DFT results

DFT-HSE06 run on ordered Cd0.5Hg0.5S (Pna21), (001) biaxial strain, ε = -1.5% finished: volume = 25.3 Å³ per atom
DFT-HSE06 run on Fe4PdPtB4 (P4/m), FM state finished: net magnetic moment = 1.12 μB per atom
DFT-PBEsol run on MgK2SiTeSe3 (Cm) (remark: doubtful) finished: hole mass (harmonic mean over directions) = 0.742 m_e
MEAM (force field) run on MnCo3 (P4/mmm) finished: elastic constant C44 = 112.2 GPa, Poisson's ratio (Hill average) = 0.379
DFT-HSE06 run on Ti3Sn (Pm-3m), -0.8% biaxial strain in the (001) plane finished: volume = 17.8 Å³ per atom
PET-OMat-S (machine-learned potential) run on BeHg3S4 (P-43m) finished: volume = 23.1 Å³ per atom
DFT-r2SCAN run on ZrOsCoGa (F-43m) finished: volume = 14.8 Å³ per atom
DFT-r2SCAN run on Na2O (P63mc) finished: energy relative to the R-3m structure = 8.35 meV/atom
DFT (LDA) run on β-MnO2 (P42/mnm) finished: density of states within about 0.2 eV of the Fermi level = 0.250 states/eV per atom, largest spin moment on one atom = 2.600 μB [experiment: ordered moment 2.34 μB (rutile, for Mn, neutron scattering)]
DFT-PBEsol run on Ta2Co7 (C2/m), constrained to the Hf2Co7 lattice finished: net magnetic moment = 0.73 μB per atom
PBEsol+DMFT run on ordered CuVSe1.5S1.5 (Pm) finished: largest lasting moment of a d shell in the paramagnet = 0.373 μB, largest instantaneous moment of a d shell = 1.854 μB, mass enhancement of the quasiparticles = 1.261
r2SCAN+D3(BJ) run on Zr3S4Te2 (P3m1) finished: lattice constant a = 3.762 Å, lattice constant c = 18.59 Å, density = 4.790 g/cm³, mean distance to the nearest neighbour = 2.637 Å
DFT-r2SCAN run on AuSn5Sb4 (I4/mmm) finished: lattice constant a = 4.286 Å, lattice constant c = 30.17 Å, density = 7.654 g/cm³, mean distance to the nearest neighbour = 2.960 Å
DFT-r2SCAN run on CrAsS4, two-dimensional (2D) nanosheet, constrained to the CrPS4 lattice finished: net magnetic moment = 0.50 μB per atom
PBEsol+DMFT run on VNi (Pm-3m) finished: largest lasting moment of a d shell in the paramagnet = 0.980 μB, largest instantaneous moment of a d shell = 2.158 μB, mass enhancement of the quasiparticles = 1.913
DFT-HSE06 run on Mn2CrSe6 (C2/m) finished: net magnetic moment = 0.92 μB per atom